First-principles data

AlCuNiZr (space group F-43m, cubic) by DFT-PBEsol → formation energy -0.52 eV per atom
LiMn3S4F2 (space group P-3m1) by rVV10 → lowest ω_opt(Γ) (< 0 if imaginary) 29.91 cm-1
LuBaO6Cl (space group P312, trigonal) by TASK → calculated Eg (direct) 2.456 eV
YMg2 (space group I4/mmm, tetragonal) by PET-OMAD-S (machine-learned potential) (remark: doubtful: it relaxed to a cell whose proportions differ from the given one's by over 8%) → incompressibility 37 GPa
rhombohedral TiBaO3 by SevenNet-0 (machine-learned potential) → mean atomic volume 13.5 Å³ per atom; vs experiment: volume 12.84 Å³/atom (diffraction)
Bi3PdZr2 (space group P-4m2, tetragonal) by optB88-vdW → formation energy -0.34 eV per atom
LiInSe2 (space group R-3m) by DFT-HSE06 → density ρ 5.405 g/cm3, mean NN distance 2.767 Å, lattice parameter a 3.913 Å, lattice parameter c 19.43 Å, mean bond length between the Se site and its 6 nearest neighbours 2.780 Å; vs experiment: LiInSe2 (orthorhombic, Pna21): density 4.47 g/cm³
In4PSb3 (space group R3m) by DFT (LDA) → formation energy -0.10 eV per atom
PbHg2GeP4 (space group I-4, tetragonal) by DFT-r2SCAN → density ρ 6.777 g/cm3, mean NN distance 2.436 Å, lattice parameter a 5.857 Å, lattice parameter c 11.50 Å, mean bond length between the Pb site and its 4 nearest neighbours 2.624 Å
GaZn2La3 (space group P4/mmm, tetragonal) by SCAN+rVV10 → density of states N(E) averaged over approximately EF ± 0.4 eV 0.873 states/eV per atom
BiIr4Sb3P4 (space group P1, triclinic) by DFT-r2SCAN → density ρ 10.71 g/cm3, mean NN distance 2.422 Å, lattice parameter a 6.223 Å, b 6.287 Å, lattice parameter c 6.294 Å, mean interatomic distance between antimony and its 4 nearest neighbouring atoms 2.662 Å
ordered Cs0.75Rb0.25Te (space group Pm, monoclinic) by DFT-r2SCAN → mh* (harmonic average over directions) 0.699 m₀, ω_max(Γ) of the simulation cell 172.7 cm-1, mixing enthalpy with respect to Pbam CsTe and Pbam RbTe 4.217 meV per atom
BeNa2GeSe3S (space group P1, triclinic), (001) in-plane biaxial strain of -0.75% by DFT-PBEsol → mean atomic volume 22.6 Å³ per atom
ordered Ga0.75Al0.25Sb0.75As0.25 (space group Cm, monoclinic) by DFT-HSE06 → density ρ 5.122 g/cm3, mean NN distance 2.550 Å, lattice parameter a 8.531 Å, b 8.533 Å, lattice parameter c 7.381 Å, angle between the a and c axes of the conventional cell 125.3 deg
CdMgS2 (space group P4/mmm) by DFT-r2SCAN → formation energy -1.19 eV per atom
SnGe2 (space group I4_1/amd, tetragonal) by DFT-PBEsol → formation energy 0.05 eV per atom